Calculated properties

Q: What does DFT (PBEsol) give for hexagonal ordered NiGa0.5Al0.5 (P63/mmc, hexagonal)?
A: The mean atomic volume is 12.6 Å³/atom.

Task: estimate the r2SCAN meta-GGA result for hexagonal LuAuGe (P63mc, hexagonal) (-2% [1-100] uniaxial strain).
Answer: mean atomic volume 19.8 Å³/atom
Measurements on unstrained LuAuGe (P63mc) find a volume of 19.68 Å³/atom (diffraction).

Task: estimate the r2SCAN meta-GGA result for rhombohedral ordered MgSe0.25Te0.75 (R3m, rhombohedral) ((0001)-plane biaxial strain: -2.4%, cell clamped out of plane).
Answer: E(ε) − E(0) 11.01 meV per atom and mean in-plane stress σ_∥ (positive = tensile) -2.422 GPa

Task: estimate the DFT (PBEsol) result for CdHg2MnS4 (Cm) (remark: not the ground state).
Answer: mean atomic volume 23.9 Å³/atom

Task: estimate the DSH result for tetragonal Al2BP2As (I-4m2, tetragonal) ((001)-plane biaxial strain: -2.4%).
Answer: calculated minimum vertical band gap 1.676 eV

Task: estimate the HSE06 hybrid DFT result for tetragonal Pb2LaNbO6 (I4/m, tetragonal) (constrained to the Ba2LaNbO6 lattice).
Answer: mean nearest-neighbour distance 2.177 Å and average distance from the Pb site to its 8 nearest neighbors 2.861 Å

Q: What does r2SCAN+D3(BJ) give for CsNaZnS2 (C2/c)?
A: The relative permittivity ε_r (electronic contribution, averaged over directions) is 3.895 and the orientationally averaged refractive index in the long-wavelength limit is 1.974.

Q: What does HSE06 hybrid DFT give for trigonal Sc2AlN3 (P-3m1, trigonal) ((0001)-plane biaxial strain: -1.5%)?
A: The calculated minimum vertical band gap is 2.925 eV.

Task: estimate the rev-vdW-DF2 result for monoclinic K2ThPbSeS3 (Pm, monoclinic).
Answer: mean atomic volume 29.0 Å³/atom

Q: What does r2SCAN meta-GGA give for orthorhombic MgSnPAs (I212121, orthorhombic)?
A: The calculated band-gap energy is 1.37 eV.

Q: What does OFR2 give for Hf4AsGaN2 (P-6m2)?
A: The average DOS within approximately ±0.2 eV of the Fermi level is 0.317 states/eV per atom.

Task: estimate the optB88-vdW result for monoclinic In2SSe2 (Cc, monoclinic) (remark: doubtful: it includes the strain energy of another functional's geometry).
Answer: ΔH_f -0.55 eV atom⁻¹

Q: What does OFR2 give for A15 Nb3Ge?
A: The average DOS within approximately ±0.2 eV of the Fermi level is 1.412 states/eV per atom.

Task: estimate the DFT (PBEsol) result for Ga4PSb3 (R3m).
Answer: minimum optical phonon frequency ω_min at the Γ point (imaginary modes negative) 37.62 cm^-1

Q: What does rVV10 give for tetragonal La3YO4Br2I2 (I4mm, tetragonal)?
A: The mean atomic volume is 23.9 Å³/atom.

Task: estimate the PBE0-1/3 result for KLi4NBr2 (R-3m) (remark: without LO-TO splitting).
Answer: highest phonon wavenumber at q = 0 (without LO–TO splitting) 710 cm^-1

Q: What does DFT (PBEsol) give for tetragonal WMnIrRh (I-4m2, tetragonal) (remark: not the ground state)?
A: The polycrystalline longitudinal sound velocity is 5.555 km/s, the transverse sound velocity v_t of the polycrystalline aggregate is 3.207 km/s and the Debye characteristic temperature from elastic data is 444.6 K.

Task: estimate the SOGGA result for CuAlSe2 (P42/m) (+2.25% biaxial strain in the (001) plane, other dimensions held).
Answer: E(ε) − E(0) 2.190 meV per atom and mean in-plane stress σ_∥ (positive = tensile) 0.657 GPa

Task: estimate the PET-OMat-S (machine-learned potential) result for β-BeO ((110)-plane biaxial strain: +2%).
Answer: E(ε) − E(0) 8.094 meV per atom and mean in-plane stress σ_∥ (positive = tensile) 8.599 GPa

Q: What does RPA@r2SCAN give for trigonal V2Ru (P-3m1, trigonal)?
A: The ΔH_f is -0.34 eV atom⁻¹.

Q: What does PET-MAD-S 1.6 (machine-learned potential) give for trigonal ordered AlAs0.5Sb0.5 (P3m1, trigonal) ((10-10)-plane biaxial strain: -2.4%)?
A: The E(ε) − E(0) is 11.65 meV per atom and the mean in-plane stress σ_∥ (positive = tensile) is -3.053 GPa.

Q: What does r2SCAN meta-GGA give for α-Ge3N4 (-2.4% [11-20] uniaxial strain)?
A: The mean atomic volume is 12.3 Å³/atom.

Q: What does r2SCAN meta-GGA give for tetragonal Ti2Co3Al (P4/mmm, tetragonal)?
A: The transverse sound velocity v_t of the polycrystalline aggregate is 3.861 km/s and the Debye characteristic temperature from elastic data is 547.4 K.

Task: estimate the DFT (PBEsol) result for monoclinic Y2CoSn3 (Cm, monoclinic).
Answer: minimum optical phonon frequency ω_min at the Γ point (imaginary modes negative) 71.65 cm^-1, electron-phonon coupling constant λ 0.443 and electronic mean free path at T = 300 K 3.395 nm